DFT results

[GGA-PBE] In5P3As2 (R3m): average volume per atom = 27.6 A^3/atom
[RPBE] InGaPAs (Cm), Si_{P} defect (next to 3 Ga and 1 In), on 1 of 8 sublattice sites (remark: doubtful): total spin magnetic moment of the cell = 0.014 μ_B, maximum site-projected spin moment = 0.002 μ_B
[GGA-PBEsol] NaTiWO4, neutral Na vacancy in a sheet, 28-atom cell (remark: doubtful): E_vac − EF = 6.62 eV
[LDA] MgPbO2 (P4mm), V_{O}^× defect, 32-atom supercell: total spin magnetic moment of the cell = 0.073 μ_B, maximum site-projected spin moment = 0.005 μ_B
[LDA] WSSe (P-3m1), 2D sheet, 1 ML: calculated lowest direct bandgap = 1.887 eV [lab value: WSSe (alloy, P63/mmc): optical gap = 1.77 eV (1 layer, micro-photoluminescence peak)]
[HSE06@PBE] Sn4S7Se (Cm), 2D sheet, 2-layer-thick film: calculated band gap Eg = 1.84 eV
[rev-vdW-DF2] HfZrSe2Te2 (Pm), sheet, 2 layers (remark: doubtful): E_vac − EF = 5.04 eV
[optB88-vdW] ScHfSi (P63/mmc), (11-20)-oriented surface, film thickness 4.7 Å: E_vac − EF = 2.88 eV
[GGA-PBE] B20 MnSi (P213): density of electronic states g(E) within roughly 0.2 eV on either side of the Fermi level = 0.611 states/eV per atom, near-EF spin polarization = -53.76 %, maximum site-projected spin moment = 1.037 μ_B [lab value: ordered moment = 0.4 μB (cubic B20, for Mn, helimagnetic ordered state)]
[PET-OMat-S (machine-learned potential)] Fe3Au5 (P2/m): enthalpy of formation = 0.18 eV per atom
[SevenNet-0 (machine-learned potential)] Sb2S3 (C2/m), neutral Sb vacancy (5-fold site), 30-atom cell, Sb-rich (remark: doubtful: it includes the strain energy of another functional's geometry): formation energy E_f = 0.98 eV
[LDA] VSeTe (P-3m1): magnetization M = 0.27 μ_B/atom
[r²SCAN] W3MoTe8 (Pm): density of electronic states g(E) within roughly 0.4 eV on either side of the Fermi level = 0.265 states/eV per atom
[LDA] CdZnSSe (P3m1), Ga_{Cd} defect (next to 1 S and 3 Se), on 1 of 8 sublattice sites (remark: doubtful: it includes the strain energy of another functional's geometry): energy of substitution = 0.62 eV
[GGA-PBEsol] YTaO4 (P2/c), (010)-oriented surface, film thickness 5.4 Å: ionization potential = 7.49 eV
[PET-MAD-S 1.6 (machine-learned potential)] In2CO (P3m1), V_{C}^× defect, 36-atom supercell, referenced to the pure elements: formation energy E_f = -1.48 eV